{"formula": "W2VO6", "sg": "P42/mnm", "xc": "DFT-PBEsol", "net magnetic moment [μB/atom]": 0.18}
{"formula": "C14H24N2NiO15P4", "sg": "C2/c", "case": "under 1.5 GPa pressure", "xc": "PBEsol+SOC", "net magnetic moment [μB/atom]": 0.03}
{"formula": "Mn2CoZnC", "sg": "P4/mmm", "xc": "SCAN", "net magnetic moment [μB/atom]": 1.51}
{"formula": "CrAsSiO", "sg": "Pmmn", "case": "90° spin spiral", "xc": "DFT (LDA)", "net magnetic moment [μB/atom]": 0.00}
{"formula": "TiMn2Fe5", "sg": "I4/mmm", "case": "+3% biaxial strain parallel to (001), zero out-of-plane strain", "xc": "DFT-r2SCAN", "remark": "doubtful", "net magnetic moment [μB/atom]": 2.45}
{"formula": "YFe2", "sg": "Fd-3m", "xc": "vdW-DF2", "net magnetic moment [μB/atom]": 1.22, "lab value": "saturation moment per atom 0.97 μB"}
{"formula": "FeMnSe3", "sg": "P21/m", "xc": "mBEEF", "net magnetic moment [μB/atom]": 1.00}
{"formula": "FeCoPtNi", "sg": "P2/m", "case": "+2% biaxial strain parallel to (100), zero out-of-plane strain", "xc": "DFT-PBEsol", "net magnetic moment [μB/atom]": 1.38, "lab value": "unstrained Fe0.25Co0.25Ni0.25Pt0.25 (alloy, Fm-3m): saturation moment per atom 1.456 μB (50 K, isothermal magnetization curve)"}
{"formula": "CmO2", "sg": "Fm-3m", "case": "ε_biax = -0.5% in the (111) plane", "xc": "EV93", "net magnetic moment [μB/atom]": 2.00}
{"formula": "LiMn2Rh3", "sg": "P4/mmm", "xc": "DFT-PBEsol", "net magnetic moment [μB/atom]": 1.13}
{"formula": "Mn3Si", "sg": "Fm-3m", "case": "+1% biaxial strain in the (001) plane", "xc": "DFT (LDA)", "net magnetic moment [μB/atom]": 0.36}
{"formula": "Hf2FeN", "sg": "P6_3/mmc", "xc": "DFT-HSE06", "net magnetic moment [μB/atom]": 0.37}